Simulation summary

* BaAg [Cmcm]: r2SCAN computed band gap 0.00 eV
* Gd2VO5 [P21/c]: r²SCAN+U magnetic moment 0.00 μB/atom
* NaZnAlN2 [Pnma]: the learned potential PET-MAD, at its own relaxed structure and not DFT's volume in a learned potential, at its own relaxed structure 11.42 Å³ per atom, formation energy in a learned potential, at its own relaxed structures -0.650 eV per atom, energy above rivals in a learned potential, at its own relaxed structures 92 meV per atom
* Sr3Fe2CoZn3As6 [Pmmn]: r2SCAN magnetic moment 0.00 μB/atom
* MnGaAs2 [I-42d]: r2SCAN largest atomic moment 3.89 μB, magnetisation 0.50 T, size of the spin polarisation at Fermi level 100 %, lead of parallel spins over the best other order 71 meV per magnetic atom
* V2SiSe5 [P-1]: r²SCAN+rVV10 density 4.91 g/cm³, energy above competing phases 42 meV/atom, cohesive energy 4.30 eV/atom, states at Fermi level 0.17 per eV per atom
* CaMnAl2O6 [R-3m]: r²SCAN+U volume 11.6 Å³/atom
* InVO4 [P-1]: r2SCAN density 5.70 g/cm³, cohesive energy 5.28 eV/atom [measured: InVO4 (phase not stated): density = 4.61 g/cm³ (crystalline phase)]
* V2Mn3Ge [P-3m1]: r2SCAN bulk modulus 113 GPa
* PbMg2O4 [Imma]: r2SCAN volume 12.0 Å³/atom
* MgSiO3 [R32]: r2SCAN electronic permittivity by r2SCAN 3.08 [measured: MgSiO3 (Pbca): electronic permittivity = 2.69 (along b, 60 K, polarised infrared reflectance)]
* Hg2GeBi4 [P3m1]: r²SCAN+rVV10 computed band gap 0.00 eV
* AlPO4 [P2221]: DD-RSH-CAM computed excess of the least direct gap over the band gap by DD-RSH-CAM 0.00 eV
* Sr2Mg3S5 [C2/m]: PET-MAD, harmonic, on a structure that the potential relaxed and DFT didn't lowest optical phonon at Γ (negative if imaginary) by a learned potential 88 cm⁻¹, highest phonon at Γ without the LO shift by a learned potential 379 cm⁻¹, lowest phonon among the waves that double the cell (negative if imaginary) by a learned potential 53 cm⁻¹, most imaginary phonon (negative, or 0 if there is none) by a learned potential 0 cm⁻¹, top of the phonon spectrum by a learned potential 407 cm⁻¹, mean phonon frequency by a learned potential 199 cm⁻¹
* Ba3RhAs3 [C2/m]: r2SCAN density 6.03 g/cm³, energy above competing phases 169 meV/atom, cohesive energy 3.92 eV/atom, states at Fermi level 0.30 per eV per atom
* La2PdAg2Bi4 [P21/m]: r²SCAN+rVV10 volume 26.6 Å³/atom